Simulation summary

| crystal | space group | case | functional | remark | result | measured |
|---|---|---|---|---|---|---|
| Mg2SiO4 | No. 164 | (0001) in-plane biaxial strain of +3%, no out-of-plane cell relaxation | AM05 | - | orientationally averaged electronic relative permittivity εr,∞ 2.800; n∞ (orientational average) 1.673; birefringence (ne − no) 0.017 | unstrained Mg2SiO4 (forsterite): refractive index = 1.67 (at 589 nm, single value for birefringent crystal); unstrained Mg2SiO4 (forsterite, Pnma): size of the birefringence = 0.035 (at 589 nm) |
| Ca2LuS3 | No. 164 | - | SCAN+rVV10 | - | DOS within ~0.2 eV of EF 0.205 states/eV per atom | - |
| InGa3P4 | No. 38 | - | SevenNet-l3i5 (machine-learned potential) | - | enthalpy of mixing ΔH_mix from the P42/mnm end members GaP and InP 14.14 meV per atom | - |
| WZ InP | - | (11-20) plane strained biaxially by -1.6% | HSE06 | - | computed energy gap 1.54 eV | InP (P63mc): band gap = 1.42 eV (nanostructure, 300 K, photoluminescence) |
| SnGe2C | No. 160 | - | vdW-DF-cx | - | computed energy gap 0.00 eV | - |
| BaMgSe2 | No. 59 | - | PBEsol | - | orientationally averaged electronic relative permittivity εr,∞ 5.885; n∞ (orientational average) 2.426 | - |
| Cu | Fm-3m | +5.4% shear strain between [001] and [110] | AM05 | doubtful | strain energy 9.732 meV per atom | - |
| MoP | P63/mmc | - | HSE06 | - | lowest optical-branch frequency at the BZ center (negative for an imaginary mode) 122.2 cm^-1 | - |
| B2 RuAl | Pm-3m | - | r2SCAN | - | polycrystalline Poisson's ratio ν (Hill average) 0.277; longitudinal wave velocity of the polycrystalline aggregate 6.876 km/s; shear sound speed (polycrystalline) 3.819 km/s; elastic-constant Debye temperature TD 534.9 K | Poisson's ratio = 0.28 (polycrystal, experimental column of Table 8) |
| zinc-blende BeS | F-43m | +2% biaxial strain in the (110) plane, other dimensions held | HSE06 | - | lowest optical-branch frequency at the BZ center (negative for an imaginary mode) 535.1 cm^-1 | - |
| RuIrGa2 | No. 225 | - | r2SCAN | - | lattice constant a 6.013 Å; ρ 13.22 g/cm3; mean NN distance 2.604 Å | - |
| MgSbO2F | No. 11 | uniaxial strain ∥ [001]: +2% | vdW-DF | - | computed lowest direct bandgap 3.521 eV | - |
| Rb2CdF6 | No. 225 | - | r2SCAN | - | lattice constant a 8.581 Å; ρ 4.176 g/cm3; mean NN distance 2.265 Å | - |
| Rb2InLaS4 | No. 10 | - | SevenNet-l3i5 (machine-learned potential) | - | lowest optical-branch frequency at the BZ center (negative for an imaginary mode) 50.12 cm^-1 | - |
| MgZnO2 | No. 156 | [0001] axis strained by +4.5%, remaining dimensions unchanged | M06-2X | - | computed lowest direct bandgap 6.549 eV | MgZnO2 (alloy, P63mc): band gap = 4.5 eV (film) |
| CuAu2InSb2 | No. 115 | - | r²SCAN-L | - | computed energy gap 0.00 eV | - |